First-principles data

Compound; Space group; Case; measured; Functional; Remark; Result
rhombohedral Cd3Zn2Se3Te2; R3m, rhombohedral; under an applied pressure of 1 GPa; -; DFT-r2SCAN; -; theoretical energy gap 0.00 eV
trigonal NaIrS2; P-3m1, trigonal; -; -; DFT-HSE06; -; K0 81 GPa
Hf4AuGeC2; P-6m2; -3% biaxial strain in the (0001) plane; -; DFT-HSE06; -; theoretical energy gap 0.00 eV
PdNb2Se6; C2/m; -0.5% biaxial strain in the (100) plane; -; rVV10; -; volume 22.8 Å³/atom
rhombohedral PuAl3; R-3m, rhombohedral; +1.2% uniaxial strain parallel to [11-20]; -; DFT-PBEsol; not the ground state; mean transverse strain ε_trans -0.300 %
orthorhombic CBr2Se4; Pna2_1, orthorhombic; -; -; r2SCAN+D3(BJ); -; theoretical energy gap 1.62 eV
tetragonal LiZr2Mo; P4/mmm, tetragonal; -; -; PET-OMat-S (machine-learned potential); -; volume 19.6 Å³/atom
PdTe2; P-3m1; -; volume = 23.90 Å³/atom (113 K, diffraction); PET-OMat-S (machine-learned potential); -; volume 25.4 Å³/atom